1. In2GaAl3P5N (space group P31m, no. 157): PBE hole effective mass mh* harmonically averaged over directions 0.269 m_e, excess enthalpy over a mechanical mixture of P31m In2GaAl3N6 and P31m In2GaAl3P6 65.52 meV atom⁻¹
2. Ag3In (space group P-6m2), (11-20) surface, 6.1 Å film: revPBE (remark: doubtful) D(E) averaged from about 0.2 eV below to about 0.2 eV above EF 0.345 states/eV per atom
3. Ta4VC5 (space group R-3m, no. 166), Mo-for-Ta substitution (site 2 of 2), 1 in 16: PBEsol (remark: doubtful: the cells may differ in a second way, such as a distortion that only some of them made, so their differences needn't come from the stated change) D(E) averaged from about 0.4 eV below to about 0.4 eV above EF 0.349 states/eV per atom
4. In2Si2O7(110) surface (space group C2/m, no. 12), 5.2 Å film: HSE06@PBE electron affinity χ 4.87 eV
5. BaCo2As2(101) surface (space group I4/mmm, no. 139), 3.7 Å film: r²SCAN+rVV10 D(E) averaged from about 0.2 eV below to about 0.2 eV above EF 0.601 states/eV per atom, spin polarization near EF -19.11 %
6. α-cristobalite GeO2: HSE06@PBE computed band gap 5.30 eV [experiment: GeO2 (rutile, P42/mnm): band gap = 4.68 eV]
7. CoCuSi4 (space group R-3m, no. 166): PBE D(E) averaged from about 0.2 eV below to about 0.2 eV above EF 0.269 states/eV per atom
8. Hf3Zr3CN5 (space group Cm, no. 8): MS2 D(E) averaged from about 0.4 eV below to about 0.4 eV above EF 0.253 states/eV per atom
9. 1T-HfSe2 (space group P-3m1, no. 164), isolated sheet, 1 layer: r²SCAN+rVV10 (remark: doubtful: it includes the strain energy of another functional's geometry) formation energy per atom -1.48 eV per atom
10. Hf3TiO8 (space group Immm): MACE-MPA-0 (machine-learned potential) cell volume per atom 12.2 Å³/atom
11. Co3NiSi8 (space group Cmmm, no. 65), neutral Si vacancy (next to 3 Co and 1 Ni), 24-atom cell, from the pure elements: PBE (remark: doubtful: it includes the strain energy of another functional's geometry) E_f 2.26 eV
12. ordered Ge0.25Si0.75 (space group R-3, no. 148): r2SCAN D(E) averaged from about 0.4 eV below to about 0.4 eV above EF 0.092 states/eV per atom
13. zinc-blende ZnS (space group F-43m), (110) surface, 11.6 Å film: LDA (remark: doubtful: it includes the strain energy of another functional's geometry) specific surface energy 0.64 J/m2
14. ordered BiBr0.5I2.5 (space group Cm, no. 8): PBE+D3(BJ) me* 0.39 m_e
15. cristobalite SiO2(001) surface (space group P41212, no. 92), 6.9 Å film: LDA mean distance to the closest neighbouring atom 1.574 Å, height difference between the highest and lowest nuclei in the film 5.612 Å, minimum distance between any two atoms 1.512 Å
16. wurtzite GaAs (space group P63mc): r2SCAN cell volume per atom 22.7 Å³/atom [experiment: GaAs (F-43m): volume = 22.59 Å³/atom (diffraction)]